DFT results

revTPSS predicts that åkermanite (Ca2MgSi2O7) has a volume per atom of 13 A^3/atom. In the lab, it shows a volume of 12.81 Å³/atom (300 K, diffraction). r2SCANh predicts that CuAs2O4 (P42/mbc) has an aggregate shear modulus of 18.5 GPa, a Young's modulus of a randomly oriented polycrystal of 47.4 GPa, a ν (polycrystalline) of 0.282, an elastic stiffness c11 of 35.8 GPa, an elastic stiffness c12 of 28.1 GPa and an elastic stiffness c13 of 18.1 GPa. r2SCAN+rVV10 gives CoF2 (P42/mnm) an a-axis lattice constant of 4.639 Å and a lattice parameter c of 3.181 Å. In experiments on CoF2 (P42/mnm), a = 4.669, c = 3.196 Å (rutile). r2SCAN meta-GGA predicts that rhombohedral PrAlO3 has an ε_s of 24. In the lab, it shows a static permittivity of 25.